* tellurium(IV) oxide (C2/c): r2SCAN+rVV10 volume 15.3 Å³ per atom; vs experiment: TeO2 (P41212): volume 14.70 Å³/atom (diffraction)